First-principles data

Task: estimate the vdW-DF-cx result for orthorhombic Ba2SiO4 (Pnma).
Answer: computed largest energy gap near the Fermi level 4.862 eV and computed energy gap between occupied and unoccupied states 4.862 eV

Task: estimate the GGA-PBEsol result for AuPtLa2Ge4 (P-1).
Answer: excess enthalpy over a mechanical mixture of Cmcm LaPtGe2 and Cmcm LaAuGe2 -4.286 meV per atom

Task: estimate the LDA result for In5Bi (R32).
Answer: density of electronic states g(E) within roughly 0.2 eV on either side of the Fermi level 0.470 states/eV per atom

Task: estimate the r²SCAN+SOC result for the (11-20) surface of Ti2Ru4PtAl3 (R3m) (8.5 Å film) (remark: doubtful: it includes the strain energy of another functional's geometry).
Answer: γ_surf 2.6 J/m^2

Q: What does r²SCAN give for a neutral Ru vacancy in RuFeTe4 (P2/m) (24-atom cell) (remark: doubtful: the moment doesn't fit the electron count, so bands are partly filled on this k-mesh)?
A: The total magnetic moment per cell is 1.852 Bohr magnetons and the maximum local spin moment is 0.897 Bohr magnetons.

Q: What does r²SCAN give for the (001) surface of CaTiF6 (Fm-3m) (8.2 Å film)?
A: The γ_surf is 0.3 J/m^2.

Task: estimate the r²SCAN result for niobium incorporated on the silicon sublattice in Ni2SiO4 (Fd-3m) (substitution level 1/4).
Answer: a 8.161 Å, average of the 4 shortest interatomic distances from the doping site 1.888 Å and atomic volume change ΔΩ/Ω0 4.514 %

Q: What does r²SCAN give for titanium incorporated on the hafnium sublattice (site 1 of 5) in GaIn3Hf12 (P4/mmm) (substitution level 1/24)?
A: The density of electronic states g(E) within roughly 0.4 eV on either side of the Fermi level is 0.801 states/eV per atom.

Q: What does LDA give for Co9MoWTa (R3m)?
A: The density of electronic states g(E) within roughly 0.4 eV on either side of the Fermi level is 0.951 states/eV per atom.

Q: What does r²SCAN give for YSc5Ni2Zn4 (C2/m)?
A: The computed band gap is 0.0 eV.

Q: What does r²SCAN+D3(BJ)-ATM give for In3CuAg3 (10-11) (P63/mmc) (thickness t = 7.6 Å)?
A: The density of electronic states g(E) within roughly 0.2 eV on either side of the Fermi level is 0.429 states/eV per atom.

Q: What does r²SCAN-L give for a neutral lithium-site vacancy in PtBa2LiO6 (Fm-3m) (40-atom host supercell, chemical potentials taken from the elemental phases)?
A: The ΔEf is 4.8 eV.

Task: estimate the SevenNet-0 (machine-learned potential) result for Ta4C2SbAs (P-6m2) (remark: without LO-TO splitting).
Answer: maximum zone-center phonon frequency (no LO-TO splitting) 459 cm^-1

Q: What does HSE give for lithium incorporated on the zinc sublattice in Al3ZnNb2 (P63/mmc) (substitution level 1/6)?
A: The energy of substitution is -0.1 eV.

Q: What does r²SCAN give for gallium incorporated on the silicon sublattice (5-fold site) in IrYSi3 (I4mm) (substitution level 1/15)?
A: The density of electronic states g(E) within roughly 0.4 eV on either side of the Fermi level is 0.260 states/eV per atom.

Task: estimate the SevenNet-0 (machine-learned potential) result for CoCu2Sr2O2Se2 (I4/mmm).
Answer: cell volume per atom 17 Å³/atom
In the lab, CoCu2Sr2O2Se2 (I4/mmm) shows a volume of 16.72 Å³/atom (298 K, diffraction).

Task: estimate the r²SCAN+D3(BJ) result for a 2D form of AsSe2 (C2/m) (1 layer thick).
Answer: hole effective mass mh* harmonically averaged over directions 0.260 m_0

Task: estimate the HSE result for the (110) surface of BeCdSe2 (I-42d) (6.0 Å film).
Answer: ⟨dNN⟩ 2.275 Å, distance between the top and bottom atomic planes of the slab 4.713 Å and minimum atomic pair distance r_min 2.134 Å

Q: What does WC give for silver incorporated on the gold sublattice (next to 6 Au, 6 La and 2 Sr) in Au6La5Sr (C2/m) (substitution level 1/18)?
A: The density of electronic states g(E) within roughly 0.4 eV on either side of the Fermi level is 0.853 states/eV per atom.

Task: estimate the GGA-PBEsol result for Sn3Pd2RuMg3 (P-62m).
Answer: cell volume per atom 18 Å³/atom

Q: What does PBEsol+D3(BJ) give for a 2D form of La2GeI2 (R-3m) (thickness of 3 layers)?
A: The CBM depth below vacuum is 4.6 eV.

Task: estimate the BEEF-vdW result for tin incorporated on the scandium sublattice in AlScO3 perovskite (substitution level 1/8).
Answer: total magnetic moment per cell 0.998 Bohr magnetons and maximum local spin moment 0.386 Bohr magnetons

Q: What does HSE give for silver incorporated on the iridium sublattice (site 2 of 3) in Ir5V3 (Amm2) (substitution level 1/20) (remark: doubtful: it includes the strain energy of another functional's geometry)?
A: The energy of substitution is 2.1 eV.

Task: estimate the r²SCAN result for Ni3Ag2CuO6 (C2/m).
Answer: cell volume per atom 11 Å³/atom